SevenNet-l3i5 (machine-learned potential) predicts that ScAl5WO12 (space group P1) has a frequency of the lowest Γ-point optical mode (negative values denote imaginary frequencies) of 148.4 cm^-1. PET-OMat-S (machine-learned potential) predicts that ScVNb2O8 (space group No. 21) (remark: without LO-TO splitting) has a highest Γ-point phonon frequency of 832 cm^-1. MACE-MPA-0 (machine-learned potential) predicts that CoPtSi2 (space group P21) has a volume of 12.7 Å³/atom. DFT-r2SCAN gives LaYPt4Ga4 (space group No. 99) (remark: doubtful) a DOS(EF) of 0.568 states/eV per atom. As measured, Sn (body-centred tetragonal, I41/amd) has a Young's modulus of 55 GPa. As measured, Sn (β, I41/amd) has a shear modulus of 18.4 GPa (293 K). PET-MAD-S 1.6 (machine-learned potential) predicts that Sn (space group Pm-3m) has a Voigt–Reuss–Hill shear modulus of 24.92 GPa, a Hill Young's modulus EH of 63.09 GPa, an elastic stiffness constant C11 of 106.6 GPa, an elastic stiffness constant C12 of 14.15 GPa and an elastic stiffness constant C44 of 16.05 GPa. DFT-PBEsol gives C36 NbCo2 (space group No. 194) ([1-100] axis strained uniaxially by +1.6%) a D(E) averaged from about 0.4 eV below to about 0.4 eV above EF of 1.503 states/eV per atom, a strain energy of 3.149 meV/atom and a uniaxial tensile stress (negative in compression) of 5.213 GPa. MACE-MPA-0 (machine-learned potential) gives rock-salt yttrium bismuthide a Voigt–Reuss–Hill shear modulus of 30.46 GPa, a Hill Young's modulus EH of 76.38 GPa, an elastic stiffness constant C11 of 121.0 GPa, an elastic stiffness constant C12 of 17.02 GPa, an elastic stiffness constant C44 of 20.98 GPa and a polycrystalline Poisson's ratio ν (Hill average) of 0.254. DFT-PBE gives LiAgNb2O6 (space group No. 146) ((0001) biaxial strain, ε = +3.6%) a calculated Eg^dir of 2.509 eV. DFT-HSE06 gives a 2D sheet of Ge2NBr a calculated Eg^dir of 1.614 eV. DFT-PBE gives TiSiC2 (space group No. 115) an effective mass of electrons of 0.51 m0. SCAN predicts that Re2S3Se (space group Pm) has a D(E) averaged from about 0.2 eV below to about 0.2 eV above EF of 0.259 states/eV per atom. DFT-PBE predicts that TbMn2GaAl2 (space group Cmcm) has a ΔEf of -0.24 eV per atom. DFT-r2SCAN predicts that a sheet of PtS has a ⟨dNN⟩ of 2.317 Å, a thickness d from the bottommost to the topmost atom of 3.742 Å, a length of lattice vector a of 3.612 Å and a mean distance d_avg of the 3 nearest atoms from the S site of 2.317 Å. DFT (LDA) predicts that GeSiO4 (space group C2) has an effective mass of electrons of 0.62 m0. DFT-PBE predicts that ScZrTaV (space group No. 25) has a D(E) averaged from about 0.2 eV below to about 0.2 eV above EF of 1.079 states/eV per atom and an average electron speed at the Fermi level of 3.015 10⁵ m/s. DFT (LDA) gives Ge2SiN4 (space group No. 6) a length of lattice vector a of 7.853 Å, a lattice constant b of 3.007 Å, a unit cell dimension c of 7.864 Å, a calculated density of 4.727 g/cm3, a ⟨dNN⟩ of 1.775 Å and a lattice parameter β (conventional cell) of 119.8 °. DFT-HSE06 gives LaTaO4 (lanthanum tantalate) (space group No. 115) a calculated Eg^dir of 4.117 eV. When Pd (cubic, Fm-3m) is measured, the density is 12.02 g/cm³ (293 K). DFT-PBE gives body-centered cubic palladium a calculated density of 11.46 g/cm3, a ⟨dNN⟩ of 2.716 Å, a length of lattice vector a of 3.136 Å and a d_min(Pd–any atom) of 2.716 Å. Experimentally, unstrained SiC (4H, P63mc) has a hole mass of 1 m_e (density-of-states). TASK gives 4H-silicon carbide ((0001) biaxial strain, ε∥ = +3%, ε⊥ = 0) a hole effective mass (harmonic mean over directions) of 0.472 m0. DFT-r2SCAN gives ordered Cd0.5Zn0.5S (space group No. 156) a length of lattice vector a of 3.966 Å, a unit cell dimension c of 26.32 Å, a calculated density of 4.483 g/cm3, a ⟨dNN⟩ of 2.402 Å, a d_min(Cd–first shell) of 2.502 Å and a longest center-to-vertex distance in the Cd coordination polyhedron of 2.535 Å. PBE+D3(BJ) predicts that AlBP2 (space group No. 187) has a ΔEf of 0.54 eV per atom. optB88-vdW gives AuIn3 (space group No. 223) a calculated band gap Eg of 0.00 eV. SevenNet-0 (machine-learned potential) gives GdLuO3 (space group P3m1) a bulk modulus B0 of 145 GPa. Experiment gives SrRuO3 (Pnma) an ordered moment of 1.4 μB (for Ru, at a low temperature, by neutron diffraction, on a powder). DFT-PBE gives cubic SRO (space group No. 221) a D(E) averaged from about 0.2 eV below to about 0.2 eV above EF of 0.503 states/eV per atom, a spin polarization around the Fermi energy of 1.36 %, a maximum local spin moment of 1.174 μB and a relative energy vs. the I4/mcm polymorph of 27.06 meV/atom. PET-OMAD-S (machine-learned potential) gives ordered In0.5Al0.5As (space group No. 156) ([0001] axis strained uniaxially by +3.6%) a volume of 26.0 Å³/atom. vdW-DF-cx gives C15 CaAl2 (space group No. 227) a D(E) averaged from about 0.2 eV below to about 0.2 eV above EF of 0.472 states/eV per atom. DFT-HSE06 predicts that Sr2TiMnO6 (space group P4/mmm) (remark: not the ground state) has a magnetic moment of 0.30 μB/atom. DFT-PBEsol predicts that a 2D sheet of ZrSSe has a calculated band gap Eg of 0.56 eV. MACE-MPA-0 (machine-learned potential) gives Nb2TiVSe8 (space group C2/m) (+1.5% biaxial strain in the (001) plane, other dimensions held) a strain energy of 3.688 meV/atom and a mean biaxial stress (tension positive) of 1.711 GPa. DFT-PBE gives SiWO5 (space group I4mm) (on the lattice of GeWO5) a calculated Eg^dir of 1.628 eV. MACE-MPA-0 (machine-learned potential) gives La2YSc3O9 (space group No. 164) a frequency of the lowest Γ-point optical mode (negative values denote imaginary frequencies) of -260.9 cm^-1. DFT-PBEsol predicts that a sheet of MgP2SnS6 has an ionization potential (IP) of 5.82 eV.